DFT results

Formula & Space group & Case & Functional & Remark & Result & measured \\
\hline
wurtzite Al$_{0.75}$Sc$_{0.25}$N alloyed with Y at 16.7% of the cation sites & - & (0001) film, equibiaxial strain 0%, one SQS realization, cell contents Al$_{28}$Sc$_{12}$Y$_8$N$_{48}$ & r²SCAN & not checked against measurements & cell parameter a 3.354 angstrom; c-axis lattice parameter 5.079 angstrom & - \\
perovskite SrTiO3 with 1 La for Sr and 1 Li for Sr in 4 formula units & - & lowest arrangement found, stress-free, space group Cm, pseudocubic axes a ≤ b ≤ c & LDA & not checked against measurements & lattice parameter along the a axis 3.788 angstrom; lattice parameter b 3.858 angstrom; c-axis lattice constant 3.876 angstrom; cell volume per formula unit 56.64 Å³; average cation–anion–cation bond angle between linked octahedra 162.8 deg; maximum deviation from 90° of the angles between lattice vectors 1.0 deg & - \\
polar orthorhombic (Pca21) HfO2 with Ti on 6.25% of the cation sites & - & (111) film at -1% biaxial strain, one quasi-random Hf30Ti2O64 cell & LDA & not checked against measurements & cell parameter a 5.148 angstrom; lattice constant b 4.937 angstrom; c-axis lattice parameter 4.963 angstrom & - \\
rutile TiO2 with 3 Ga for Ti and 1 interstitial Ga in 12 formula units & - & lowest arrangement found, stress-free, space group P1, the ideal rutile cell's axes a ≤ b & LDA & not checked against measurements; the rutile cell can't hold a distortion that may lower it & lattice parameter along the a axis 4.550 angstrom; lattice parameter b 4.668 angstrom; c-axis lattice constant 2.919 angstrom; cell volume per formula unit 30.99 Å³; maximum deviation from 90° of the angles between lattice vectors 0.1 deg & - \\
wurtzite GaN with Zr on 18.8% of the cation sites and compensating vacancies on 6.25% of the cation sites & - & stress-free, one quasi-random Ga36Zr9N48 cell & r2SCAN+rVV10 & not checked against measurements & cell parameter a 3.271 angstrom; c-axis lattice parameter 5.176 angstrom & - \\
wurtzite AlN alloyed with Nd at 25% of the cation sites & - & fully relaxed, single Al$_{36}$Nd$_{12}$N$_{48}$ SQS & HSE & not checked against measurements & cell parameter a 3.305 angstrom; c-axis lattice parameter 5.227 angstrom & - \\
anatase TiO2 with 1 Mg for Ti and 1 W for Ti in 8 formula units & - & lowest arrangement found, stress-free, space group P-42m, the ideal anatase cell's axes a ≤ b & r2SCAN+rVV10 & not checked against measurements & lattice parameter along the a axis 3.782 angstrom; lattice parameter b 3.782 angstrom; c-axis lattice constant 9.644 angstrom; cell volume per formula unit 34.49 Å³ & - \\
layered hexagonal (held flat) AlN with Mg on 16.7% of the cation sites and Ta on 8.33% of the cation sites & - & clamped to the wurtzite phase's (0001) plane at +2% biaxial strain, one quasi-random Al36Mg8Ta4N48 cell & r2SCAN+rVV10 & not checked against measurements & cell parameter a 3.243 angstrom; c-axis lattice parameter 4.335 angstrom & - \\
wurtzite AlN alloyed with Gd at 16.7% of the cation sites & - & (0001) film, equibiaxial strain -1%, one SQS realization, cell contents Al$_{40}$Gd$_8$N$_{48}$ & LDA & not checked against measurements & cell parameter a 3.176 angstrom; c-axis lattice parameter 5.103 angstrom & - \\
CrB-type YSi & Cmcm & lattice parameters ordered b > a > c & RPBE & - & unit-cell edge length a 4.310 angstrom; lattice parameter b 10.640 angstrom; c-axis lattice parameter 3.867 angstrom & a = 4.251, b = 10.526, c = 3.826 Å (on the paper's own axes) \\
perovskite CaTiO$_3$ supercell of 8 formula units with 1 Ti replaced by Ga and another 1 by Nb & - & most stable configuration found, fully relaxed, P1 symmetry, pseudocubic a ≤ b ≤ c & LDA & not checked against measurements & lattice parameter along the a axis 3.768 angstrom; lattice parameter b 3.784 angstrom; c-axis lattice constant 3.785 angstrom; cell volume per formula unit 53.96 Å³; average cation–anion–cation bond angle between linked octahedra 152.4 deg; maximum deviation from 90° of the angles between lattice vectors 1.3 deg & - \\
Mg/Ti co-doped rocksalt Al$_{0.67}$Sc$_{0.33}$N with 2.08% Mg and 2.08% Ti on the cation sites & - & fully relaxed, single Al$_{30}$Sc$_{16}$TiMgN$_{48}$ SQS & GGA-PBEsol & not checked against measurements & cell parameter a 4.220 angstrom & - \\
vacancy-compensated Al-doped Pca2₁ HfO$_2$, Al on 6.25% of cation sites and vacancies on 1.56% of O sites & - & (001) film, equibiaxial strain -1%, one SQS realization, cell contents Hf$_{30}$Al$_2$O$_{63}$ & GGA-PBEsol & not checked against measurements & cell parameter a 5.167 angstrom; lattice constant b 4.948 angstrom; c-axis lattice parameter 5.062 angstrom & - \\
wurtzite GaN alloyed with Sb at 16.7% of the cation sites & - & fully relaxed, single Ga$_{40}$Sb$_8$N$_{48}$ SQS & r²SCAN & not checked against measurements & cell parameter a 3.265 angstrom; c-axis lattice parameter 5.272 angstrom & - \\
wurtzite GaN with La on 33.3% of the cation sites & - & (0001) film at +1% biaxial strain, one quasi-random Ga32La16N48 cell & GGA-PBEsol & not checked against measurements & cell parameter a 3.465 angstrom; c-axis lattice parameter 5.452 angstrom & - \\
C14 HfAl2 & P63/mmc & - & r²SCAN & - & unit-cell edge length a 5.231 angstrom; c-axis lattice parameter 8.650 angstrom & a = 5.241, c = 8.674 Å (powder X-ray diffraction) \\
TaC & Fm$\bar{3}$m & - & GGA-PBEsol & - & unit-cell edge length a 4.441 angstrom & a = 4.455 Å \\
zinc blende GaN co-doped with 8.33% Zn and 4.17% Nb on the cation sites & - & fully relaxed, single Ga$_{42}$Zn$_4$Nb$_2$N$_{48}$ SQS & r2SCAN+rVV10 & not checked against measurements & cell parameter a 4.514 angstrom & - \\
GaN (wurtzite, P6_3mc) & - & (0001) film, -1% epitaxial strain & r2SCAN+rVV10 & not checked against measurements & cell parameter a 3.145 angstrom; c-axis lattice parameter 5.199 angstrom & - \\
Lu-doped rocksalt Al$_{0.67}$Sc$_{0.33}$N with 16.7% of the cation sites substituted & - & fully relaxed, single Al$_{24}$Sc$_{16}$Lu$_8$N$_{48}$ SQS & LDA & not checked against measurements & cell parameter a 4.300 angstrom & - \\
La/Al co-doped SrTiO$_3$ perovskite (1 La replacing Sr and 1 Al replacing Ti per 4 f.u.) & - & lowest arrangement found, (001) film clamped to the lattice of SrRuO3, space group P1, pseudocubic axes a ≤ b & r2SCAN+rVV10 & not checked against measurements; for one orientation of the dopants & lattice parameter along the a axis 3.910 angstrom; lattice parameter b 3.910 angstrom; c-axis lattice constant 3.842 angstrom; cell volume per formula unit 58.72 Å³; average cation–anion–cation bond angle between linked octahedra 170.6 deg; maximum deviation from 90° of the angles between lattice vectors 0.1 deg & - \\
layered hexagonal phase of GaN with an yttrium cation fraction of 16.7%, constrained to stay flat & - & in-plane lattice fixed to that of wurtzite (0001) at +1% biaxial strain, one Ga$_{40}$Y$_8$N$_{48}$ special quasirandom structure & LDA & not checked against measurements & cell parameter a 3.290 angstrom; c-axis lattice parameter 4.944 angstrom & - \\
polar orthorhombic (Pca21) Hf0.5Zr0.5O2 with Mg on 3.12% of the cation sites and compensating vacancies on 1.56% of the O sites & - & (001) film at +3% biaxial strain, one quasi-random Zr16Hf15MgO63 cell & GGA-PBEsol & not checked against measurements & cell parameter a 5.391 angstrom; lattice constant b 5.184 angstrom; c-axis lattice parameter 4.986 angstrom & - \\
Ruddlesden-Popper Sr2TiO4 with 1 Hf for Ti in 4 formula units & - & stress-free, space group P4/m, the ideal Ruddlesden-Popper cell's axes a ≤ b & LDA & not checked against measurements & lattice parameter along the a axis 3.868 angstrom; lattice parameter b 3.868 angstrom; c-axis lattice constant 12.530 angstrom; cell volume per formula unit 93.74 Å³; average cation–anion–cation bond angle between linked octahedra 170.8 deg & - \\
wurtzite AlN alloyed with Gd at 8.33% of the cation sites & - & (0001) film, equibiaxial strain +2%, one SQS realization, cell contents Al$_{44}$Gd$_4$N$_{48}$ & LDA & not checked against measurements & cell parameter a 3.214 angstrom; c-axis lattice parameter 4.921 angstrom & - \\
L10 PtCd & - & - & r²SCAN & - & unit-cell edge length a 2.977 angstrom; c-axis lattice parameter 3.841 angstrom & - \\
zinc blende Ga0.75Sc0.25N with O on 6.25% of the anion sites and compensating vacancies on 2.08% of the cation sites & - & stress-free, one quasi-random Ga35Sc12N45O3 cell & r2SCAN+rVV10 & not checked against measurements & cell parameter a 4.583 angstrom & - \\
rutile (001) TiO$_2$/SnO$_2$ SL & - & sublayers of 2 and 2 cation planes, stress-free P$\bar{4}$21m structure, axes as in undistorted rutile, ordered a ≤ b & LDA & not checked against measurements & lattice parameter along the a axis 4.632 angstrom; lattice parameter b 4.632 angstrom; c-axis lattice constant 3.074 angstrom; cell volume per formula unit 32.98 Å³ & - \\
layered hexagonal phase of GaN with a scandium cation fraction of 50%, constrained to stay flat & - & in-plane lattice fixed to that of wurtzite (0001) at -3% biaxial strain, one Ga$_{24}$Sc$_{24}$N$_{48}$ special quasirandom structure & r²SCAN & not checked against measurements & cell parameter a 3.282 angstrom; c-axis lattice parameter 4.961 angstrom & - \\
vacancy-compensated Y-doped Pca2₁ ZrO$_2$, Y on 6.25% of cation sites and vacancies on 1.56% of O sites & - & (001) film, equibiaxial strain 0%, one SQS realization, cell contents Zr$_{30}$Y$_2$O$_{63}$ & GGA-PBEsol & not checked against measurements & cell parameter a 5.265 angstrom; lattice constant b 5.066 angstrom; c-axis lattice parameter 5.099 angstrom & - \\
wurtzite Al0.67Sc0.33N with compensating vacancies on 4.17% of the cation sites and compensating vacancies on 4.17% of the N sites & - & stress-free, one quasi-random Al30Sc16N46 cell & r2SCAN+rVV10 & - & cell parameter a 3.335 angstrom; c-axis lattice parameter 4.675 angstrom & - \\
wurtzite-type AlN containing 2.08 at.% substitutional phosphorus on an anion basis & - & fully relaxed Al$_{48}$PN$_{47}$ supercell & GGA-PBEsol & not checked against measurements & cell parameter a 3.128 angstrom; c-axis lattice parameter 5.009 angstrom & - \\